Simulation summary

With LDA, we obtain for GeMnSr in P4/nmm (compare: elements) a calculated band gap in LDA of 0.00 eV.

With LDA, we obtain for As₂Ca₆Se₅Zn₂ in R3̄m (compare: mixture) a calculated band gap in LDA of 0.82 eV.

Calculations on Cs₂Ge₂Pt in P1̄ (compare: mixture) with LDA yield a calculated band gap in LDA of 0.00 eV.

When ZrO2 (P21/c) is measured, the band gap is 5.5 eV. With LDA, we obtain for anatase-type ZrO2 in I41/amd (compare: structure) a calculated band gap in LDA of 3.91 eV.